Computed values

ordered Ta0.25Nb0.75Sb (space group No. 8), Mo_Nb (site 2 of 4), 1 in 12 by DFT (PBE) => lattice constant a 7.468 Å, lattice constant b 7.481 Å, lattice constant c 12.79 Å, mean distance from the doped site to its 6 nearest neighbours 2.784 Å, change in volume per atom -0.536 %
SrCuP (space group No. 194) by r2SCAN meta-GGA => lattice constant a 4.101 Å, lattice constant c 8.523 Å [experiment: a = 4.146, c = 8.376 Å (X-ray diffraction)]
MnZn (space group No. 221), Ga_Zn, 12.5% Ga by DFT (PBEsol) => lattice constant a 2.933 Å, mean distance from the doped site to its 8 nearest neighbours 2.542 Å, change in volume per atom -0.324 %
YSc2AlN4 (space group No. 8) by r2SCAN meta-GGA => lattice constant a 10.52 Å, lattice constant b 3.164 Å, lattice constant c 5.651 Å, density 4.675 g/cm³, mean distance to the nearest neighbour 2.141 Å, mean distance from Al to its 5 nearest neighbours 2.112 Å
alpha-quartz GeO2 by DFT (PBEsol) => lattice constant a 4.988 Å, lattice constant c 5.692 Å [experiment: a = 4.97, c = 5.65 Å (low-quartz structure, hexagonal)]
In4NPAs2 (space group No. 160) by DFT (PBEsol) => lattice constant a 4.067 Å, lattice constant c 40.34 Å, density 5.639 g/cm³, mean distance to the nearest neighbour 2.434 Å, shortest distance between two atoms 2.163 Å
ordered Hf0.5Ti0.5O2 (space group No. 113) by DFT-LDA => lattice constant a 4.666 Å, lattice constant c 6.112 Å, density 7.247 g/cm³, mean distance to the nearest neighbour 1.957 Å, shortest distance between two atoms 1.933 Å [experiment: Hf0.5Ti0.5O2 (Pbcn): density 7.21 g/cm³]
In3Ga3P2Sb4 (space group No. 3), Pb_In (next to 4 Sb), 1 in 6 by DFT (PBE) => lattice constant a 6.268 Å, lattice constant b 6.302 Å, lattice constant c 9.736 Å, mean distance from the doped site to its 4 nearest neighbours 2.918 Å, change in volume per atom 1.525 %
CsCl-type TiFe by DFT (PBEsol) => lattice constant a 2.912 Å, density 6.973 g/cm³, mean distance to the nearest neighbour 2.522 Å, mean distance from Fe to its 8 nearest neighbours 2.522 Å [experiment: a = 2.976 Å (superlattice lines not definitely detectable, X-ray diffraction), density 6.5 g/cm³ (CsCl type)]
ordered Al0.25In0.75N (space group No. 215), Ge_Al, 1 in 4 by r2SCAN meta-GGA => lattice constant a 4.848 Å, mean distance from the doped site to its 4 nearest neighbours 1.901 Å, change in volume per atom 0.892 %
In4P2NSb (space group No. 25), Sn_In (next to 2 N), 25% Sn by DFT (PBE) => lattice constant a 4.125 Å, lattice constant b 4.274 Å, lattice constant c 11.76 Å, mean distance from the doped site to its 2 nearest neighbours 2.312 Å, change in volume per atom 1.125 %
Cd3ZnS2Se2 (space group No. 6), In_Cd (site 3 of 3), under +1.2% of biaxial strain in the (001) plane (on the ordered crystal's own axes), 16.7% In by DFT (PBEsol) => lattice constant a 7.176 Å, lattice constant b 4.178 Å, lattice constant c 7.241 Å, mean distance from the doped site to its 4 nearest neighbours 2.634 Å, change in volume per atom 0.820 %
LiYSe2 (space group No. 166) by r2SCAN meta-GGA => lattice constant a 4.057 Å, lattice constant c 19.43 Å
Sn3GeSi2N8 (space group No. 5), In_Si, 1 in 4 by DFT (PBE) => lattice constant a 10.10 Å, lattice constant b 7.192 Å, lattice constant c 7.104 Å, mean distance from the doped site to its 4 nearest neighbours 2.116 Å, change in volume per atom 4.958 %
GaAlO3, Zn_Ga in a sheet, 1 in 7 by DFT (PBEsol) => lattice constant a 2.980 Å, height between the outermost atoms 4.462 Å, mean distance from the doped site to its 4 nearest neighbours 1.933 Å, change in area per atom 0.432 %
ordered Cd0.25Zn0.75O (space group No. 156) by DFT (PBE) => lattice constant a 3.349 Å, lattice constant c 11.03 Å, density 5.772 g/cm³, mean distance to the nearest neighbour 2.015 Å, shortest distance between two atoms 1.972 Å